Calculated properties

formula  symmetry  system  measured  method  remark  result
CuSn₃  P4/mmm  -  -  PBEsol  -  resistivity times mean free path, ρλ (along c) 8.427 10⁻¹⁶ Ω m²
NbSiC₂  P3m1  -  -  PBEsol  -  formation energy 0.14 eV per atom
BeZnS₂  P3m1  -3% biaxial strain in the (0001) plane  -  PBEsol on HSE06 bands with spin–orbit coupling  -  electron mobility at 300 K (mean over directions) 96.93 cm²/(V s); electron mobility at 300 K (in the strained plane, on average) 94.72 cm²/(V s); electron mobility at 300 K (normal to the strained plane) 101.3 cm²/(V s); hole mobility at 300 K (mean over directions) 65.02 cm²/(V s); hole mobility at 300 K (in the strained plane, on average) 77.70 cm²/(V s); hole mobility at 300 K (normal to the strained plane) 39.67 cm²/(V s)
TaSiC2  P3m1  -  -  r2SCAN  -  density of states within about 0.2 eV of the Fermi level 0.249 states/eV per atom
YScN₂  P3m1  -  -  GW (G0W0@PBE)  -  calculated smallest direct gap 2.825 eV
3C-SiC  -  +1% uniaxial strain along [001]  unstrained SiC (F-43m): volume 10.35 Å³/atom (diffraction)  PET-OMAD-S (machine-learned potential)  -  volume 10.4 Å³ per atom
GaAl₂BN₄  I-42m  +0.8% biaxial strain in the (100) plane  -  revTPSS  -  volume 9.5 Å³ per atom
ordered Ge₀.₅Si₀.₅C  R3m  -  -  GFN1-xTB (tight binding)  -  volume 12.2 Å³ per atom
ordered Cd₀.₅Hg₀.₅S₀.₅Se₀.₅  P3m1  -  -  PBE  -  formation energy -0.39 eV per atom
bcc Li  -  -2.25% biaxial strain in the (111) plane, other dimensions held  -  PBE  -  resistivity times mean free path, ρλ (in the basal plane) 9.091 10⁻¹⁶ Ω m²; resistivity times mean free path, ρλ (along c) 9.215 10⁻¹⁶ Ω m²
AlBP₂  P3m1  +3% uniaxial strain along [1-100]  -  PBEsol  -  bulk modulus 100 GPa
BeWO₄  F-43m  -  -  LDA  -  formation energy -2.61 eV per atom
Cs₂PtC₂  P-3m1  -  -  WC  -  lowest optical phonon at the zone centre (negative if imaginary) 29.67 cm⁻¹
MAX-phase Ti₂CGe  -  -  -  RPBE  doubtful  density of states within about 0.2 eV of the Fermi level 0.425 states/eV per atom
hexagonal TaB₂  -  -  volume 8.93 Å³/atom (diffraction)  PBE  -  volume 9.2 Å³ per atom
TiGe₃  I4/mmm  on the lattice of TiGa3  -  PBEsol  -  resistivity times mean free path, ρλ (in the basal plane) 8.906 10⁻¹⁶ Ω m²; resistivity times mean free path, ρλ (along c) 10.04 10⁻¹⁶ Ω m²